crystal & space group & system & theory & remark & result & measured \\
\hline
SnMo3Se8 & Imm2 & - & PBE+D3(BJ) & - & calculated electronic band gap 0.00 eV & - \\
ordered Ga0.5Sc0.5N & P4/mmm & - & LAK & - & calculated electronic band gap 0.15 eV & - \\
simple cubic Sn & - & - & r2SCAN & - & unit-cell edge length a 3.057 Å; density 6.900 g/cc; average nearest-neighbor distance 3.057 Å & Sn (white tin, I41/amd): density 7.3 g/cm³ (293 K) \\
Ag2YPS4 & C2/m & - & PBEsol & - & ΔEf -0.64 eV/atom & - \\
SnSe2 & - & sheet, -1.2% biaxial strain in its plane & PBE & - & electron affinity (EA) 5.20 eV & - \\
HfO2 & Pca21 & +0.8% uniaxial strain along [100] & PET-OMat-S (machine-learned potential) & - & cell volume per atom 11.3 Å3/atom & unstrained HfO2 (P21/c): volume 11.53 Å³/atom (diffraction) \\
CdGeO3 ilmenite & - & - & MACE-MPA-0 (machine-learned potential) & - & cell volume per atom 11.8 Å3/atom & CdGeO3 (C2/c): volume 13.41 Å³/atom (diffraction) \\
PbCl2-type SnCl2 & - & +1.5% biaxial strain in the (100) plane & HSE06@PBE & - & calculated direct band gap 4.250 eV & unstrained SnCl2 (Pnma): band gap 3.9 eV \\
MgTl2C2 & P-3m1 & - & PET-OMAD-S (machine-learned potential) & - & polycrystalline shear modulus in the Voigt-Reuss-Hill approximation 16.98 GPa; Hill-averaged Young's modulus 46.70 GPa; stiffness matrix element C11 133.3 GPa; stiffness matrix element C12 68.49 GPa; stiffness matrix element C13 44.40 GPa; stiffness matrix element C33 55.99 GPa & - \\
Ag2InSn & P3m1 & -2% biaxial strain in the (0001) plane & RPBE & doubtful & density of electronic states g(E) within roughly 0.2 eV on either side of the Fermi level 0.305 states/eV per atom & - \\
PbZrBr6 & - & nanosheet, +3% biaxial strain in its plane & HSE06@PBE & - & calculated direct band gap 4.130 eV & - \\
Sc2InYN4 & P4/mmm & - & PBEsol & - & K0 189 GPa & - \\
ordered In0.5Ga0.5Sb0.25As0.5P0.25 & Pmm2 & - & PET-OMat-S (machine-learned potential) & - & K0 51 GPa & - \\
AuCu5Sn6 & C2/m & +3% biaxial strain in the (010) plane & PBE & - & cell volume per atom 20.6 Å3/atom & - \\
AgNiHf2F11 & C2/m & - & r2SCAN & - & maximum local spin moment 1.800 μB & - \\
YScHf2O7 & C2 & - & optB88-vdW & - & electron band mass 0.52 m₀ & - \\
Ti5Mn2Os21 & P-3m1 & - & PBE & - & maximum local spin moment 0.470 μB & - \\
MoVS4 & P-6m2 & +0.5% biaxial strain in the (0001) plane & PBEsol & - & density of electronic states g(E) within roughly 0.2 eV on either side of the Fermi level 0.367 states/eV per atom; spin polarization P close to the Fermi level -31.06 %; maximum local spin moment 0.704 μB & - \\
KAg2TaS4 & I-42m & - & PET-OMAD-S (machine-learned potential) & doubtful: it relaxed to a cell whose proportions differ from the given one's by over 8% & cell volume per atom 24.1 Å3/atom & - \\
h-ScN & - & - & PET-OMAD-S (machine-learned potential) & - & K0 163 GPa & ScN (Fm-3m): bulk modulus 221 GPa (powder, synchrotron XRD in a diamond anvil cell to 53.9 GPa) \\
ordered Ga0.5Al0.5P & P3m1 & at 0.5 GPa & PBE & - & cell volume per atom 20.7 Å3/atom & - \\
Heusler MnFe2Si & - & - & SevenNet-l3i5 (machine-learned potential) & without LO-TO splitting & highest optical phonon frequency at Γ 350 cm^-1 & - \\
cubic PbTiO3 & Pm-3m & started as Pmmm & PBE & - & K0 173 GPa & PbTiO3 (tetragonal perovskite, P4mm): bulk modulus 88 GPa (single crystal, Brillouin light scattering) \\
HfTi2NbN4 & P2/m & - & PBEsol & - & unit-cell edge length a 5.297 Å; unit-cell parameter b 3.055 Å; unit-cell parameter c 5.308 Å; density 8.670 g/cc; average nearest-neighbor distance 2.144 Å; lattice angle β of the conventional cell 109.3 deg & - \\